DFT results

Task: estimate the SCAN+rVV10 result for the (100) facet of CdPb2S3 [Imm2, no. 44] (film thickness 4.2 Å).
Answer: E_vac − E_CBM 3.34 eV

Q: What does r2SCAN give for the (001) facet of Cu8AuNi2 [C2/m, no. 12] (film thickness 5.5 Å)?
A: The surface formation energy is 2.25 J m-2.

Task: estimate the HSE06 result for Va(Sn)^{×} in SnAl2O5 [Cmcm, no. 63] (48-atom supercell).
Answer: theoretical widest band gap in the vicinity of the Fermi level 2.233 eV and theoretical E_LUMO − E_HOMO 2.233 eV

Task: estimate the TASK result for the (100) facet of Au3Sc [Pmmn, no. 59] (film thickness 9.6 Å).
Answer: DOS within ~0.2 eV of EF 0.323 states/eV per atom

Q: What does PBEsol give for S(As) in Ca2K2PAs [P4mm, no. 99] (sublattice concentration 1/4)?
A: The substitutional energy is -0.71 eV.

Task: estimate the sX-LDA result for the (11-20) facet of ScLuO2 [R-3m, no. 166] (film thickness 8.6 Å).
Answer: theoretical electronic band gap 0.00 eV

Task: estimate the HSE06 result for the (010) facet of Nb7Ta2 [C2/m, no. 12] (film thickness 4.6 Å).
Answer: theoretical electronic band gap 0.00 eV

Q: What does r2SCAN give for the (101) facet of MgBa [P4/mmm, no. 123] (film thickness 12.1 Å)?
A: The surface formation energy is 0.43 J m-2.

Q: What does HSE06 give for RbTlIn2I3Cl [Pm]?
A: The GH is 4.41 GPa, the VRH-averaged elastic modulus E is 11.38 GPa, the frequency of the highest optical mode at Γ in the computed cell is 112.4 cm-1, the polycrystalline Poisson's ratio ν (Hill average) is 0.292, the vL (polycrystal) is 1.847 km/s and the aggregate shear-wave velocity VS is 1.002 km/s.

Q: What does r2SCAN give for the (100) facet of B3N2As [I-4m2, no. 119] (film thickness 5.7 Å) (remark: doubtful)?
A: The work function Φ is 3.86 eV.

Task: estimate the LDA result for the (110) surface of AuInSn [F-43m] (11.7 Å film).
Answer: work function Φ 4.42 eV

Task: estimate the DD-r2SCANH result for palmierite-type strontium orthovanadate.
Answer: theoretical widest band gap in the vicinity of the Fermi level 6.799 eV and theoretical E_LUMO − E_HOMO 6.799 eV
As measured, it has an optical gap of 3.75 eV (powder, diffuse reflectance edge).

Q: What does PBEsol give for Ru(Mo) in WC-type molybdenum phosphide (sublattice concentration 1/27)?
A: The DOS within ~0.4 eV of EF is 0.395 states/eV per atom.

Q: What does HSE06 give for Ag2CrBr6 [R-3]?
A: The net magnetization is 0.22 μB per atom.

Task: estimate the HSE06 result for AgLa5S8 [I-4, no. 82].
Answer: theoretical widest band gap in the vicinity of the Fermi level 2.466 eV and theoretical E_LUMO − E_HOMO 2.466 eV

Q: What does LDA give for an isolated sheet of Sn2HfS2Se4?
A: The IP is 6.09 eV.

Task: estimate the SevenNet-l3i5 (machine-learned potential) result for SnInLaCa3Ge4 [Pm, no. 6].
Answer: bulk elastic modulus 49 GPa

Q: What does PBEsol give for a (001) film of PtCu4 (about 7 Å thick, with Fe for the outermost Cu)?
A: The DOS within ~0.2 eV of EF is 0.840 states/eV per atom, the spin polarization P close to the Fermi level is -59.16 % and the highest spin magnetic moment among all atomic sites is 2.962 μB.

Q: What does HSE06 give for Ru6Ta7B8 [P6/m, no. 175]?
A: The DOS within ~0.4 eV of EF is 0.272 states/eV per atom.

Task: estimate the optPBE-vdW result for BaAsF [Cmcm, no. 63] (remark: doubtful).
Answer: DOS within ~0.2 eV of EF 0.170 states/eV per atom

Task: estimate the PBEsol result for CoPdTi4 [P2/m, no. 10] (remark: doubtful: it relaxed to a cell whose proportions differ from the given one's by over 8%).
Answer: DOS within ~0.4 eV of EF 0.832 states/eV per atom

Task: estimate the vdW-DF2 result for Ca(Sb)^{×} (site 2 of 4) in CaSb2S4 [P1, no. 1] (28-atom cell, chemical potentials of the pure elements) (remark: doubtful).
Answer: ΔEf -3.51 eV

Q: What does HSE06 give for Bi(Si) in CaSiN2 (calcium silicon nitride) [I-42d, no. 122] (sublattice concentration 1/16)?
A: The theoretical widest band gap in the vicinity of the Fermi level is 1.859 eV, the theoretical E_LUMO − E_HOMO is 1.228 eV, the net spin magnetic moment per cell is 1 μB and the highest spin magnetic moment among all atomic sites is 0.165 μB.
In experiments on undoped CaSiN2 (orthorhombic, Pbca), the optical gap is 4.16 eV (powder, diffuse reflection spectrum).

Q: What does PBEsol give for Cu3Au [Pmmm, no. 47]?
A: The DOS within ~0.4 eV of EF is 0.296 states/eV per atom.